We ran HSE06 on WTeO5 (space group P2/c) and found that its calculated band gap E_g is 3.16 eV.
When AgHgGaTe3 (space group Cm) is calculated with HSE06+D3, the calculated band gap E_g is 0.49 eV.
When Rb2ScInO4 (space group P2/m) is calculated with HSE06, the calculated band gap E_g is 4.37 eV.
We ran r2SCAN+rVV10 on HfZrSeS5 (space group Pm) and found that its calculated band gap E_g is 0.56 eV.
When molybdenum diselenide (MoSe2) (space group P31m) is calculated with r2SCAN+rVV10, the calculated band gap E_g is 0.21 eV. Experimentally, MoSe2 (2H, P63/mmc) has a band gap of 1.1 eV (indirect).
We ran HSE06 on HgPdCl6 (space group P-31c) and found that its calculated band gap E_g is 1.78 eV.
We ran r²SCAN on Ni7Zn9 (space group P4/mmm) and found that its calculated band gap E_g is 0.00 eV.
When TlAlO2 (space group Fd-3m) is calculated with G0W0 with spin-orbit coupling, the calculated band gap E_g is 3.30 eV.
When K2GeCl4F2 (space group C2/m) is calculated with DD-r2SCANH with spin-orbit coupling, the calculated band gap E_g is 6.88 eV.
When K2Zn(N3)4 (space group I-42m) is calculated with HSE06, the calculated band gap E_g is 5.11 eV.
When AgGaGeSe4 (space group I-4) is calculated with GW (G₀W₀@r2SCAN), the calculated band gap E_g is 2.46 eV. Measurements on Ag0.5Ga0.5Ge0.5Se2 (alloy, I-42d) find a band gap of 1.85 eV (optical absorption).
We ran HSE06 on LiGeBr3 (space group R-3) and found that its calculated band gap E_g is 3.82 eV.
We ran r2SCAN+rVV10 on Li7TlSe2 (space group I4/mmm) and found that its calculated band gap E_g is 0.00 eV.
We ran r2SCAN+rVV10 on ThRhIn5 (space group P4/mmm) and found that its calculated band gap E_g is 0.00 eV.
When Li4SrSb2 (space group R-3m) is calculated with r2SCAN+rVV10, the calculated band gap E_g is 1.00 eV.
We ran HSE06 on ZnPO3I (space group P21) and found that its calculated band gap E_g is 4.45 eV.